Calculated properties

Calculations on calcite CaCO₃ (No. 167) with HSE06 yield an average volume per atom of 12 A^3/atom. In the lab, it shows a volume of 12.22 Å³/atom (diffraction). With r2SCAN, we obtain for Ga2Ti2Sn2O9 (P21) a formation enthalpy of -2.4 eV per atom. With r2SCAN+rVV10, we obtain for AlGeTaO6 (P42nm) a net magnetic moment μ of 0.0 μB/atom. Calculations on LiTa5O13 (Pmc21) with r2SCAN yield an average volume per atom of 12 A^3/atom.